Computed values

compound & symmetry & system & method & remark & result & observed \\
\hline
rhombohedral In$_{3}$Al$_{4}$P$_{7}$ & R3m, #160 & - & LDA & - & theoretical minimum direct band gap 1.570 eV & - \\
BeO & P42/mnm & - & sX-LDA & - & theoretical minimum direct band gap 8.910 eV & BeO (P63mc): band gap 10.6 eV \\
weberite-type La$_{3}$TaO$_{7}$ & - & - & evGW0@r2SCAN & - & theoretical minimum direct band gap 5.728 eV & band gap 4.6 eV (orthorhombic weberite) \\
Ba4RhAsBrCl & P2/m & - & PBEsol & - & theoretical minimum direct band gap 0.975 eV & - \\
orthorhombic ordered Sn$_{0.25}$Si$_{0.75}$ & Pmn2$_{1}$, #31 & - & r2SCAN+SOC & - & theoretical minimum direct band gap 0.433 eV & - \\
orthorhombic Mg$_{2}$SiO$_{4}$ & Cmc2$_{1}$, #36 & - & HSE06 & - & theoretical minimum direct band gap 6.730 eV & Mg2SiO4 (forsterite, Pnma): band gap 8.7 eV (300 K, normal-incidence specular reflectance) \\
rhombohedral BaTiO$_{3}$ & - & -1.6% [1$\bar{1}$00] uniaxial strain & HSE06 & - & theoretical minimum direct band gap 4.040 eV & unstrained BaTiO3 (P4mm): smallest direct gap 3.05 eV (298 K, optical absorption) \\
cubic CsRbO & F$\bar{4}$3m, #216 & - & RS-DDH & - & theoretical minimum direct band gap 4.146 eV & - \\
trigonal In$_{4}$Ga$_{2}$P$_{3}$As$_{3}$ & P3m1, #156 & at 3 gigapascals & evGW0@r2SCAN & - & theoretical minimum direct band gap 1.074 eV & - \\
trigonal GeSc$_{4}$STe$_{6}$ & P$\bar{3}$m1, #164 & - & rVV10 & - & theoretical minimum direct band gap 0.694 eV & - \\
monoclinic Mg$_{4}$ClF$_{7}$ & Pm, #6 & - & r2SCAN+D3(BJ) & - & theoretical minimum direct band gap 5.136 eV & - \\
monoclinic SrMgPO$_{4}$F & C2/c, #15 & in the CaMgPO$_{4}$F lattice & PBEsol0 & - & theoretical minimum direct band gap 8.786 eV & - \\
tetragonal Li$_{2}$PdH$_{4}$ & I4/mmm, #139 & - & HSE06 & - & theoretical minimum direct band gap 3.345 eV & - \\
monoclinic Ba$_{2}$Sc$_{2}$O$_{5}$ & C2/m, #12 & - & PBEsol & - & theoretical minimum direct band gap 3.864 eV & - \\
monoclinic InCu$_{3}$S$_{2}$ & C2/m, #12 & - & r2SCAN & - & theoretical minimum direct band gap 0.702 eV & - \\
hexagonal YSH & P$\bar{6}$m2, #187 & (11$\bar{2}$0)-plane biaxial strain: +1.6%, cell clamped out of plane & DD-r2SCANH & - & theoretical minimum direct band gap 3.296 eV & - \\
CaCO3 & Imm2 & - & HSE06 & - & theoretical minimum direct band gap 7.022 eV & - \\
orthorhombic GeAsSe & Pnna, #52 & +2.25% [010] uniaxial strain & RS-DDH & - & theoretical minimum direct band gap 2.197 eV & - \\
cubic Cs$_{2}$Se & Fm$\bar{3}$m, #225 & in the Cs$_{2}$S lattice & MS0 & - & theoretical minimum direct band gap 2.986 eV & - \\
BSe & R-3m & -0.8% biaxial strain in the (0001) plane & evGW0@r2SCAN & doubtful: the cell may not be fully relaxed & theoretical minimum direct band gap 4.306 eV & - \\
trigonal PbGeTeO$_{6}$ & P312, #149 & - & HSE06 & - & theoretical minimum direct band gap 3.818 eV & - \\
α-V$_{2}$O$_{5}$ & - & uniaxially strained by +4.5% along [010], zero transverse strain & evGW0@r2SCAN & - & theoretical minimum direct band gap 4.337 eV & unstrained V2O5 (Pmmn): smallest direct gap 2.3 eV (powder, diffuse reflectance) \\
rhombohedral InAl$_{3}$P$_{2}$As$_{2}$ & R3m, #160 & at 2 gigapascals & HSE06 & - & theoretical minimum direct band gap 2.636 eV & - \\
RbKBr2 & R-3m & - & LDA & - & theoretical minimum direct band gap 4.213 eV & - \\
wurtzite GaAs & P63mc & -1% biaxial strain in the (11-20) plane & HSE06 & - & theoretical minimum direct band gap 1.384 eV & unstrained GaAs (sphalerite, F-43m): band gap 1.42 eV (298 K) \\
scheelite-type ZrGeO$_{4}$ & - & under biaxial strain of -1.6% in the (100) plane & DD-RSH-CAM & - & theoretical minimum direct band gap 7.441 eV & - \\
CsCuS & Cmcm & +2.4% uniaxial strain along [010] & LDA+SOC & - & theoretical minimum direct band gap 1.534 eV & - \\
InAl3P4 & Amm2 & - & PBEsol & - & theoretical minimum direct band gap 1.375 eV & - \\
ferroelectric LiNbO$_{3}$ & - & under biaxial strain of +1% in the (11$\bar{2}$0) plane & HSE06 & - & theoretical minimum direct band gap 5.101 eV; E$_{strain}$ 1.605 meV per atom; half-trace of the in-plane stress tensor (compression negative) 2.411 GPa & unstrained LiNbO3 (R3c): smallest direct gap 4.12 eV (optical absorption) \\
trigonal AgAlS$_{2}$ & P3m1, #156 & (10$\bar{1}$0)-plane biaxial strain: +1%, cell clamped out of plane & B1WC & - & theoretical minimum direct band gap 2.749 eV & unstrained AgAlS2 (I-42d): band gap 3.13 eV (single crystal, room-temperature gap) \\
orthorhombic Rb$_{2}$Li$_{2}$TeSe & Imma, #74 & +1% [001] uniaxial strain & PBEsol & - & theoretical minimum direct band gap 2.253 eV & - \\
orthorhombic ordered Sc$_{0.25}$Al$_{0.75}$N & Amm2, #38 & - & LDA & - & theoretical minimum direct band gap 3.092 eV & - \\